Crystal; Symmetry; observed; Method; Calculated band gap [eV]
Bi2STe2; Cm; Bi2STe2 (R-3m): band gap 0.22 eV (polycrystal, from the Seebeck coefficient against temperature); r2SCAN+D3(BJ); 0.42